We ran derived from the RPA on the spins' coupling (on r²SCAN+U's orbitals) on the manganese iron oxide MnFe2O4 (space group Cmcm) and found that its absolute RPA energy difference between the ferromagnetic state and the lowest-energy competing magnetic order is 128 meV per magnetic atom.
We ran r²SCAN+rVV10 on K4CdO3 (space group Imm2) and found that its formation energy per atom is -1.24 eV per atom.
We ran r²SCAN on the (130) facet of vanadium oxide V4O5 (space group I4/m) and found that its surface energy σ is 1.45 J/m2.
When the vanadium oxide V3O5 (space group Cmcm) is calculated with r²SCAN+U, the maximum local moment m_max is 1.44 Bohr magnetons, the magnetic polarization J is 0.65 T, the magnitude of the spin polarisation P at the Fermi energy is 100 % and the FM stabilisation energy against the most favourable competing order is 8 meV per magnetic atom. In experiments on V3O5 (P2/c), the ordered moment is 1.05 μB (for V, 1.5 K, neutron powder diffraction).
When NaClF2 (space group R-3m) is calculated with G0W0 from HSE06, the lowest direct HSE06+G0W0 bandgap is 7.54 eV and the Eg^dir − Eg (HSE06+G0W0) is 0.10 eV.
We ran r²SCAN on Ca5VP4 (space group P21/m) and found that its maximum local moment m_max is 2.32 Bohr magnetons, its magnetic polarization J is 0.00 T and its FM stabilisation energy against the most favourable competing order is -5 meV per magnetic atom.
We ran r²SCAN+rVV10 on Cu2PSe4F (space group P-42m) and found that its density is 4.94 g/cm³, its E_hull (compound itself excluded from the hull) is 36 meV atom⁻¹, its energy of cohesion is 3.46 eV per atom and its DOS at EF is 0.75 per eV per atom.
When Fe3O2F5 (space group P21/c) is calculated with r²SCAN+U, the maximum local moment m_max is 3.89 Bohr magnetons, the magnetic polarization J is 0.00 T and the FM stabilisation energy against the most favourable competing order is -211 meV per magnetic atom.